Simulation summary

- TiMo4Cr3N8 [No. 156], (0001)-plane biaxial strain: -4.5%: MACE-MPA-0 (machine-learned potential) cell volume per atom 8.9 A^3/atom
- ScAlN2 [No. 123], uniaxial [100] strain of +2%: PBEsol cell volume per atom 10.1 A^3/atom
- MnTe, two-dimensional (2D) nanosheet, lattice parameters set to CuTe values: PBE mean distance to the closest neighbouring atom 2.548 angstrom, distance between the outermost atomic planes 3.626 angstrom, mean distance d_avg of the 8 nearest atoms from the Mn site 2.599 angstrom
- CsCl-type CoSi [Pm-3m], +1.2% biaxial strain in the (111) plane: PBE electronic density of states near the Fermi level (within about 0.2 eV) 0.824 states/eV per atom, Fermi velocity averaged over the Fermi surface 2.500 10⁵ m/s, spin polarisation of the electronic states near the Fermi level -58.13 %, max. atomic spin moment ms 0.617 Bohr magnetons, elastic strain energy 2.604 meV/atom, average in-plane normal stress (+ tensile, − compressive) 3.318 GPa
- SrAu2 [No. 191]: PET-OMAD-S (machine-learned potential) elastic stiffness coefficient c44 21.59 GPa, ν_VRH 0.349, longitudinal sound speed in the polycrystalline material 2.763 km/s, aggregate shear-wave velocity VS 1.331 km/s, ΘD (elastic) 153.4 K
- S [P3121], +0.75% biaxial strain in the (0001) plane: PET-OMAD-S+D3(BJ) (machine-learned potential) (remark: doubtful: it relaxed to a cell whose proportions differ from the given one's by over 8%) elastic strain energy 0.244 meV/atom, average in-plane normal stress (+ tensile, − compressive) 0.255 GPa
- hcp Hf [P63/mmc], -0.75% biaxial strain in the (10-10) plane: PBEsol electronic density of states near the Fermi level (within about 0.2 eV) 0.787 states/eV per atom, Fermi velocity averaged over the Fermi surface 3.966 10⁵ m/s, elastic strain energy 1.957 meV/atom, average in-plane normal stress (+ tensile, − compressive) -1.771 GPa
- Mn5Co4Pt [P4/mmm]: PET-OMat-S (machine-learned potential) cell volume per atom 12.3 A^3/atom
- monoclinic InGaO3 [No. 12], (001)-plane biaxial strain: +0.8%: LDA (remark: doubtful) harmonic average of the effective mass of holes over crystal directions 4.308 m_0
- SrMg2F6 [No. 164]: SevenNet-l3i5 (machine-learned potential) (remark: without LO-TO splitting) maximum zone-center phonon frequency (no LO-TO splitting) 484 cm^-1
- GeSiSb2O [No. 9], +2% strain along the [001] axis, no transverse cell relaxation: PBEsol elastic strain energy 1.251 meV/atom, uniaxial stress (tension positive) 0.915 GPa
- SnSi [No. 51], (010)-plane biaxial strain: -3%: RPBE electronic density of states near the Fermi level (within about 0.2 eV) 0.166 states/eV per atom
- B2NP [No. 156], under an applied pressure of 2 GPa: GFN1-xTB (tight binding) cell volume per atom 9.6 A^3/atom
- BaCd2P2 [No. 164], (0001)-plane biaxial strain: +0.8%: PBE lowest optical phonon frequency at Γ (imaginary shown as negative) 66.37 cm^-1
- westerveldite (FeAs), (100)-plane biaxial strain: +1.5%: PBEsol a-axis length 5.320 angstrom, lattice parameter b 3.268 angstrom, cell length c 6.050 angstrom, theoretical density 8.258 g/cm³, mean distance to the closest neighbouring atom 2.310 angstrom, min. As–1NN distance 2.310 angstrom [experimental value: FeAs (Pnma): a = 5.44, b = 3.371, c = 6.026 Å (diffraction, on the paper's own axes); unstrained FeAs (Pnma): density = 7.83 g/cm³ (298 K)]
- 2H-CuGaO2 [P63/mmc], +1% biaxial strain in the (11-20) plane, other dimensions held: WC calculated electronic band gap 1.00 eV [experimental value: unstrained CuGaO2 (delafossite): optical gap = 3.6 eV (direct absorption edge)]
- NbCl5 [No. 63]: PBE (remark: doubtful: it includes the strain energy of another functional's geometry) enthalpy of formation -0.88 eV atom⁻¹ [experimental value: NbCl5 (C2/m): formation enthalpy = -787 kJ/mol (298 K)]
- TiNbSi2 [No. 65], (001)-plane biaxial strain: -1.2%: LAK calculated electronic band gap 0.00 eV
- BaSrZr2O6 [No. 123], [100]–[001] shear strain: +6.75%: PBEsol electron effective mass 0.49 m_0
- NbRu4MoC6 [P-6m2], +3% uniaxial strain along [0001]: PBEsol a-axis length 2.869 angstrom, cell length c 16.96 angstrom, theoretical density 9.134 g/cm³, mean distance to the closest neighbouring atom 2.153 angstrom, min. Ru–1NN distance 2.131 angstrom, distance from Ru to its farthest first-shell neighbor 2.201 angstrom
- Hf2ZrTaO8 [No. 25], (001)-plane biaxial strain: +1%, cell clamped out of plane: MACE-MPA-0 (machine-learned potential) elastic strain energy 4.222 meV/atom, average in-plane normal stress (+ tensile, − compressive) 5.882 GPa
- MnCoS2 [No. 166], lattice parameters set to FeCoS2 values: PBEsol mean distance to the closest neighbouring atom 2.313 angstrom, mean distance d_avg of the 6 nearest atoms from the Mn site 2.424 angstrom
- HfNbO4 [No. 11]: RPBE electronic density of states near the Fermi level (within about 0.4 eV) 0.354 states/eV per atom
- CsRbAgAsCl6 [No. 216]: LDA harmonic average of the effective mass of holes over crystal directions 0.385 m_0